Calculations on MgGa$_{2}$S$_{4}$ [C2/c] with r2SCAN yield a bulk modulus B of 46 GPa. In experiments on MgCu2 (Fd-3m), the bulk modulus is 88.8 GPa (single crystal, 200 K, adiabatic, from single-crystal elastic constants). With r2SCAN, we obtain for MgCu$_{2}$ [P6$_{3}$/mmc] a bulk modulus B of 103 GPa. Calculations on BaNiS$_{2}$ [P4/nmm] with r2SCAN+rVV10 yield a bulk modulus B of 48 GPa. Calculations on Au$_{3}$HfTe$_{4}$ [P$\bar{4}$3m] with r2SCAN yield a bulk modulus B of 27 GPa. With r2SCAN+rVV10, we obtain for CdInSbTe [Pmn2$_{1}$] a bulk modulus B of 44 GPa. With r2SCAN, we obtain for Ti$_{8}$Al$_{4}$CN$_{3}$ [P$\bar{3}$m1] a bulk modulus B of 162 GPa. With r2SCAN, we obtain for Ti$_{4}$CrGe$_{3}$ [I4/mcm] a bulk modulus B of 134 GPa. Calculations on CuAu-ordered In$_{0.5}$Ga$_{0.5}$P with r2SCAN+rVV10 yield a bulk modulus B of 79 GPa. Calculations on Hf$_{2}$SiSe$_{2}$ [R$\bar{3}$m] with r2SCAN+rVV10 yield a bulk modulus B of 49 GPa. In the lab, CuBr (F-43m) shows a bulk modulus of 36.6 GPa (powder, high-pressure neutron diffraction). Calculations on gamma-CuBr with r2SCAN+rVV10 yield a bulk modulus B of 54 GPa. With r2SCAN, we obtain for Sr2RuN2 [I4/mmm] a bulk modulus B of 73 GPa. Calculations on Mn2FeWO6 [P1] with r2SCAN+U yield a bulk modulus B of 149 GPa. With r2SCAN+rVV10, we obtain for LaBiSe$_{3}$ [Cmcm] a bulk modulus B of 65 GPa. With r2SCAN, we obtain for K$_{2}$Ca$_{2}$Si$_{2}$O$_{7}$ [P$\bar{3}$1m] a bulk modulus B of 102 GPa. With r2SCAN+U, we obtain for MnAlSiO$_{5}$ [Pnnm] a bulk modulus B of 135 GPa. Calculations on V$_{2}$Al [I4/mmm] with r2SCAN yield a bulk modulus B of 126 GPa.